Computed values

C₁₈H₁₄N₂S₄ in P2₁/c, -0.5% (100) biaxial strain by PET-OMAD-S+D3(BJ) (machine-learned potential) => cell volume per atom 10.5 Å³ per atom; vs lab value: unstrained C18H14N2S4 (P21/c): volume 11.28 Å³/atom (295 K, diffraction)
Cu4Sn2SeSTe4 in Cm by hybrid DFT (HSE06) => ΔHf -0.28 eV per atom
Nb7Ge in I4/mmm, +3% uniaxial strain along [110], other dimensions held by DFT (r2SCAN) => N(E) within ~0.2 eV of EF 1.143 states/eV per atom, total energy per atom referenced to zero strain 10.32 meV atom⁻¹, σ_uniaxial (tensile > 0) 6.375 GPa
MnSiSn₅V₂ in C2, +1.2% (001) biaxial strain by DFT (r2SCAN) => magnetization M 0.63 Bohr magnetons per atom
AuCu2GaS4 in Fmm2 by GAM => N(E) within ~0.4 eV of EF 0.624 states/eV per atom
CoPdPt₂Si₄ in Pm by LAK (remark: doubtful: it includes the strain energy of another functional's geometry) => ΔHf -0.45 eV per atom
CsO₄Rb₂Re in P-42₁m by B1WC (remark: doubtful: it includes the strain energy of another functional's geometry) => E − E(I-4 ordering) -2.254 meV atom⁻¹
CrPt₁₂ in Im-3 by SevenNet-l3i5 (machine-learned potential) (remark: not the ground state) => vL (polycrystal) 3.840 km s⁻¹, transverse elastic wave velocity in the polycrystal 1.913 km s⁻¹, elastic-constant Debye temperature TD 254.2 K